DFT results

Formula & Space group & Method & Remark & Average volume per atom [Å3/atom] & measured \\
\hline
InBi$_8$LiTe$_{14}$ & P2/m, no. 10 & PBE+D3(BJ) & - & 32 & - \\
Ti$_5$NiBPb$_2$ & Amm2, no. 38 & PBEsol & - & 16 & - \\
SiC (silicon carbide) & P$\bar{6}$m2, no. 187 & MACE-MPA-0+D3(BJ) (machine-learned potential) & - & 11 & SiC (R3m): volume 10.33 Å³/atom (diffraction) \\
rhombohedral molybdenum disulfide & - & LDA & - & 17 & volume 17.73 Å³/atom (diffraction) \\
MgSiO$_3$ (magnesium metasilicate) & C2/m, no. 12 & MACE-MPA-0 (machine-learned potential) & - & 9 & MgSiO3 (Pbca): volume 10.41 Å³/atom (diffraction) \\
Sn$_2$CuCoNb$_2$ & P3m1, no. 156 & PBEsol & - & 16 & - \\
Pd$_2$SrP$_2$ & I4/mmm, no. 139 & r²SCAN & - & 18 & volume 17.48 Å³/atom (diffraction) \\
SnIn$_3$Au$_2$ & R3m, no. 160 & PBEsol & - & 24 & - \\
jacobsite (manganese ferrite) & - & rigid-ion Morse (force field) & not the ground state & 11 & volume 10.96 Å³/atom (diffraction) \\
rocksalt lead sulfide & - & PBEsol & - & 26 & volume 25.98 Å³/atom (200 K, diffraction) \\
InScGe$_2$O$_7$ & C2, no. 5 & MACE-MPA-0 (machine-learned potential) & - & 13 & - \\
PbScAlSnO6 & R3 & LDA & - & 12 & - \\
Ge$_2$Sb$_2$Te$_5$ (GST) & P$\bar{1}$, no. 2 & PBEsol & - & 30 & - \\
rhombohedral lanthanum gallate & - & PBEsol & - & 12 & volume 11.91 Å³/atom (diffraction) \\
Sb$_3$As$_4$P & R3m, no. 160 & PBEsol & - & 24 & - \\
ordered CdGe$_{0.5}$Si$_{0.5}$O$_3$ & R3, no. 146 & PBE & - & 11 & - \\
ordered Si$_{0.375}$Ge$_{0.625}$ & P$\bar{4}$3m, no. 215 & PET-OMat-S (machine-learned potential) & - & 22 & - \\
B33 TiNi & - & LDA & - & 13 & TiNi (P21/m): volume 13.69 Å³/atom (diffraction) \\
ordered Ta$_{0.5}$Nb$_{0.5}$NBr & P3m1, no. 156 & PBE+D3(BJ) & - & 17 & - \\
zincblende indium antimonide & - & r²SCAN & - & 35 & volume 33.85 Å³/atom (diffraction) \\
TlVO$_3$ (thallium metavanadate) & Pbcm, no. 57 & r²SCAN & - & 17 & - \\
Ta2O5 & Pmmn & MACE-MPA-0 (machine-learned potential) & doubtful & 14 & Ta2O5 (Pmmm): volume 12.73 Å³/atom (diffraction) \\
IrCo$_3$ & Pmm2, no. 25 & PBE & - & 12 & - \\
GaBP$_2$ & P$\bar{4}$m2, no. 115 & optB88-vdW & - & 16 & - \\